Simulation summary

## 3R-WS₂ (No. 160), P = 4.5 GPa
PBE+D3(BJ) results
lowest optical-branch frequency at the BZ center (negative for an imaginary mode): 305.8 cm-1
average ε∞: 12.94
experiment: WS2 (3R, R3m) at ambient pressure: electronic permittivity = 6.8 (along c, from reflectance at 0.83 um, at liquid-nitrogen temperature)

## Mg₂Zn₃O₅ (No. 160), P = 8 GPa
DFT-PBE results
cell parameter a: 3.210 Å
c: 39.05 Å
calculated density: 4.642 g/cc
average nearest-neighbor distance ⟨dNN⟩: 1.956 Å
shortest Mg–neighbor distance in the first coordination shell: 1.947 Å
longest Mg–neighbour distance in the first coordination sphere: 1.952 Å

## SbNbO₄ (No. 52)
PBE0@PBE results
calculated energy band gap: 4.58 eV
experiment: SbNbO4 (Pna21): band gap = 3.1 eV (powder, diffuse reflectance)

## AlBNAs (No. 187)
vdW-DF-cx results
mean atomic volume: 15.2 Å^3/atom